Computed values

YInGe2Te6 in R3 was studied in r2SCAN+rVV10, where its ΔE_f equals -0.56 eV atom⁻¹.

Within r²SCAN, the palladium boride Pd5B2 in C2/c is found to have a ΔE_f of -0.26 eV atom⁻¹. In the lab, it shows a formation enthalpy of -179.3 kJ/mol (Mn5C2 type).

Within r2SCAN+rVV10, the magnesium manganese germanide MgMnGe in P4/nmm is found to have a ΔE_f of -0.31 eV atom⁻¹.

TlTiOF3 in Pmm2 was studied in r²SCAN, where its ΔE_f equals -3.02 eV atom⁻¹.

Zr2N2Se in P-3m1 was studied in r²SCAN, where its ΔE_f equals -1.88 eV atom⁻¹.

Within r2SCAN+rVV10, the calcium bromide CaBr2 in P-31m is found to have a ΔE_f of -2.29 eV atom⁻¹. Experimentally, CaBr2 (Pnnm) has a formation enthalpy of -682.8 kJ/mol.

the rubidium silver selenide RbAgSe4 in P212121 was studied in r2SCAN+rVV10, where its ΔE_f equals -0.46 eV atom⁻¹.

CaY2Te2Br4 in C2/m was studied in r²SCAN, where its ΔE_f equals -2.02 eV atom⁻¹.

Within r²SCAN, the cesium tantalum molybdenum oxide CsTaMoO6 in Imma (spin-unpolarized) is found to have a ΔE_f of -2.59 eV atom⁻¹.

Within r²SCAN, KAl(CN2)2 in I-42d is found to have a ΔE_f of -0.60 eV atom⁻¹.

Na2Si3O7 in Cmc21 was studied in r2SCAN+rVV10, where its ΔE_f equals -2.82 eV atom⁻¹.

Within HSE, hexagonal LiCdBO3 is found to have a ΔE_f of -2.04 eV atom⁻¹.

Sc3Mg intermetallic in Pm-3m was studied in r²SCAN, where its ΔE_f equals 0.04 eV atom⁻¹.

Within GGA-PBEsol, LiNiSb in R-3m is found to have a ΔE_f of -0.41 eV atom⁻¹.

PtInSn intermetallic in F-43m was studied in r2SCAN+rVV10, where its ΔE_f equals -0.56 eV atom⁻¹.

Within HSE06+D3, SbF3 in Imm2 is found to have a ΔE_f of -2.34 eV atom⁻¹. As measured, SbF3 (orthorhombic, Ama2) has a formation enthalpy of -915.5 kJ/mol (298 K).

Within r²SCAN, BaPbBr2Cl2 in Pc is found to have a ΔE_f of -2.00 eV atom⁻¹.

ordered GeTe0.5Se0.5 in P21/m was studied in r2SCAN+rVV10, where its ΔE_f equals -0.10 eV atom⁻¹.

Within GGA-PBEsol, TaO(AsO4) in Pnma is found to have a ΔE_f of -2.07 eV atom⁻¹.

LiScCu2P2 in P-3m1 was studied in r²SCAN, where its ΔE_f equals -0.82 eV atom⁻¹.

Within r²SCAN, the europium platinum boride EuPt3B in P4mm is found to have a ΔE_f of -0.83 eV atom⁻¹.

Within r²SCAN, LiWSiN3 in P63mc is found to have a ΔE_f of -1.03 eV atom⁻¹.

NaTh2ScBi4 in R-3m was studied in r²SCAN, where its ΔE_f equals -0.70 eV atom⁻¹.

Within r2SCAN+rVV10, CrB-type SrSi in Cmcm is found to have a ΔE_f of -0.57 eV atom⁻¹. As measured, SrSi (Cmcm) has a formation enthalpy of -103.4 kJ/mol, or -0.5358 eV/atom (powder, 298 K, Knudsen effusion mass spectrometry and weight loss).

the strontium ruthenium cadmium hydride SrRuCdH6 in F-43m was studied in r²SCAN, where its ΔE_f equals -0.35 eV atom⁻¹.

ε-Cu3Sb in Pmmn was studied in r²SCAN, where its ΔE_f equals 0.10 eV atom⁻¹. As measured, Cu3Sb (phase not stated) has a formation enthalpy of -2.5 kcal/mol (298 K).

the potassium lithium iodide KLi6I7 in Cmc21 was studied in r2SCAN+rVV10, where its ΔE_f equals -1.39 eV atom⁻¹.

the lithium calcium silicide LiCaSi2 in Pnma was studied in r2SCAN+rVV10, where its ΔE_f equals -0.46 eV atom⁻¹.

Within r²SCAN, HgGaBSe4 in I-4 is found to have a ΔE_f of -0.38 eV atom⁻¹.

Within HSE06+D3, Cd3ZrSe2Cl6 in P2 is found to have a ΔE_f of -1.37 eV atom⁻¹.

Mg2Ir3Sn in P63/mmc was studied in r²SCAN, where its ΔE_f equals -0.27 eV atom⁻¹.

Within r²SCAN, the rubidium chromium nitride Rb3CrN3 in P-1 is found to have a ΔE_f of -0.36 eV atom⁻¹.